Task: estimate the DFT (r2SCAN) result for Pb substituting for Ga in PtNi5Ga2 (I4/mmm) (1 in 8).
Answer: mean density of states in a window of roughly ±0.4 eV centred on EF 0.617 states/eV per atom, spin polarization P close to the Fermi level -52.48 %, total magnetic moment per cell 7.431 μ_B and maximum spin magnetic moment on a single atom 0.494 μ_B

Q: What does hybrid DFT (HSE06) give for Zr3RuLi2 (P4/mmm)?
A: The atomic volume is 18 A^3/atom.

Measurements on V2O5 (layered bulk V2O5, Pmmn) find an optical gap of 2.35 eV (optical measurement from earlier literature).
Q: What does SCAN+rVV10 give for V2O5 (Fdd2)?
A: The calculated largest gap near EF is 3.161 eV and the calculated energy separation between the highest filled and lowest empty states is 3.161 eV.

Task: estimate the rMS-RPBEl result for the (10-10) surface of Ag5Se (P-62m) (17.5 Å film).
Answer: mean density of states in a window of roughly ±0.2 eV centred on EF 0.262 states/eV per atom

Task: estimate the DFT (r2SCAN) result for ordered In0.25Al0.75P0.25Sb0.75 (Pm).
Answer: calculated band gap Eg 0.5 eV

Task: estimate the HSE12 result for TbTaO4(010) (C2/c) (5.5 Å slab).
Answer: magnetic moment per atom 1.0 μB/atom

Q: What does hybrid DFT (HSE06) give for LaFeAl11 (P-1)?
A: The mean density of states in a window of roughly ±0.4 eV centred on EF is 0.367 states/eV per atom.

Task: estimate the DFT-PBEsol result for Sr3Ca3Sn2Si (P-62c).
Answer: SrCaSn–SrCaSi mixing energy (P-62m endmembers as reference) 6.011 meV/atom